SnGeSSe [Pmc21], sheet, 3 layers
functional: DFT-LDA
remark: doubtful
electron affinity (EA): 4.51 eV

ordered Hf0.5Zr0.5Ge0.5Si0.5O4 [I-4]
functional: DFT (PBEsol)
ΔEf: -2.97 eV/atom

CoCuP2Y [I-4m2], (100) facet, 7.7-Å-thick slab
functional: MACE-MPA-0 (machine-learned potential)
surface energy σ: 1.34 J/m2

C (carbon) [R-3m], substitutional O dopant (site 2 of 2), 1 out of 64
functional: HSE03
remark: doubtful: the k-points may have missed a band edge, or a crossing of bands
computed width of the largest electronic gap close to EF: 0.218 eV
computed energy gap between occupied and unoccupied states: 0.218 eV
measured: undoped C (diamond, Fd-3m): band gap 5.4 eV (0 K)

NiAs-type nickel monotelluride, neutral Ni monovacancy, +0.5% biaxial strain in the (0001) plane, 32-atom supercell
functional: DFT (PBEsol)
density of states within about 0.4 eV of the Fermi energy: 0.617 states/eV per atom

ordered TiSi0.5Ge0.5 [C2/m], (100) facet, 8.7-Å-thick slab
functional: r2SCAN meta-GGA
surface energy σ: 1.07 J/m2

AlInNSb [R3m]
functional: PET-MAD-S 1.6 (machine-learned potential)
min. optical phonon freq. at Γ (imag. as negative): 71.74 cm⁻¹

hcp rhenium, substitutional W dopant, 1 out of 36
functional: DFT (PBEsol)
density of states within about 0.4 eV of the Fermi energy: 0.842 states/eV per atom

ordered AlAs0.5Sb0.5 [R3m]
functional: revTPSS
computed minimum direct band gap: 0.830 eV

ordered CdSe0.5Te0.5 [P3m1], (11-20) facet, 4.4-Å-thick slab
functional: DFT (PBEsol)
average nearest-neighbor distance ⟨dNN⟩: 2.614 Å
distance between the top and bottom atomic planes of the slab: 2.980 Å
minimum nearest-neighbour distance: 2.566 Å

ordered PbS0.5Se0.5 [R-3m], (11-20) facet, 4.3-Å-thick slab
functional: DFT (PBE)
surface energy σ: 0.18 J/m2

ordered Hg0.5Cd0.5S0.5Te0.5 [R3m], (11-20) facet, 8.9-Å-thick slab
functional: DFT (PBEsol)
electron affinity (EA): 4.14 eV

Cu3Pt [C2/m], (010) facet, 4.1-Å-thick slab
functional: MEAM (force field)
surface energy σ: 1.65 J/m2

AlGaInP3 [P3m1], neutral In monovacancy, supercell of 24 atoms
functional: rSCAN
computed width of the largest electronic gap close to EF: 1.291 eV
computed energy gap between occupied and unoccupied states: 0.000 eV

6H-zinc(II) sulfide [P63mc], (10-10) facet, 10.9-Å-thick slab
functional: HSE06@PBE
electron affinity (EA): 3.73 eV
measured: ZnS (zincblende, F-43m): electron affinity 3.9 eV

SbSBr (antimony sulfide bromide) [Pnma], Cl substituting for Br, 1 out of 8
functional: HSE06@PBE
computed width of the largest electronic gap close to EF: 2.357 eV
computed energy gap between occupied and unoccupied states: 2.357 eV
measured: undoped SbSBr (Pnma): band gap 2.22 eV

Ag2Li3 [P4/mmm], (110) facet, 8.9-Å-thick slab
functional: r2SCAN meta-GGA
remark: doubtful
density of states within about 0.2 eV of the Fermi energy: 0.306 states/eV per atom

Mg2SnO4 (magnesium orthostannate) [Pbam]
functional: rigid-ion Morse (force field)
V/N: 11.2 A^3/atom

beta-Si3N4 [P63/m], neutral H interstitial, 28-atom cell
functional: DFT (PBE)
maximum local spin moment: 0.081 μ_B

rock-salt NaCl [Fm-3m], (110) surface, 4.0 Å film
functional: HSE06@PBE
electron affinity (EA): 1.76 eV
measured: NaCl (Fm-3m): electron affinity 0.8 eV (published photoelectric threshold minus luminescence-excitation gap)

SSeTi [P3m1], 2D form, 1-layer
functional: MS2
remark: doubtful
WF: 5.45 eV

O4SnW [Cmmm], (100) facet, 3.4-Å-thick slab
functional: RPBE
computed electronic band gap: 0.00 eV
measured: bulk O4SnW (β, P213): band gap 2.7 eV (approximate)

CMoN2Nb2 [P-6m2]
functional: r2SCAN meta-GGA
lattice parameter along the a axis: 2.951 Å
cell parameter along the c axis: 8.586 Å

AsN, sheet
functional: DFT-LDA
electron affinity (EA): 3.37 eV

Ba2Mg4Pb3Sb [P-4m2]
functional: PW91
density of states within about 0.4 eV of the Fermi energy: 0.225 states/eV per atom

baddeleyite-type hafnium dioxide, (001) facet, 5.2-Å-thick slab
functional: DFT-LDA
ionization energy: 7.48 eV

Au (gold), (110) facet, 5.7-Å-thick slab
functional: r2SCAN meta-GGA
WF: 4.98 eV
measured: work function 5.2 eV (fcc, single crystal, (110) face)

CuAu-type InMg, (110) facet, 9.1-Å-thick slab
functional: DFT (PBEsol)
WF: 4.00 eV

Li3Sb [Fm-3m], (110) surface, 11.5 Å film
functional: DFT (PBEsol)
electron affinity (EA): 3.13 eV
measured: Li3Sb (hexagonal, P63/mmc): electron affinity 2.9 eV (n-type)

Ga2InO6Sc [P-3m1]
functional: DFT (PBE)
orientationally averaged effective hole mass (harmonic average): 2.117 m₀

orthorhombic NiGe [Pnma], (100) surface, 5.4 Å film
functional: SevenNet-0 (machine-learned potential)
surface energy σ: 1.21 J/m2

ordered Sr0.5Ca0.5TiO3 [I-42m], (100) facet, 8.1-Å-thick slab
functional: rigid-ion Morse (force field)
surface energy σ: 1.56 J/m2